KTaS5 (P21/c): calculated and measured properties

Volume: calculated: r2SCAN 23.91 Å³/atom; r2SCANh 23.89 Å³/atom | measured: 23.05 Å³/atom (diffraction)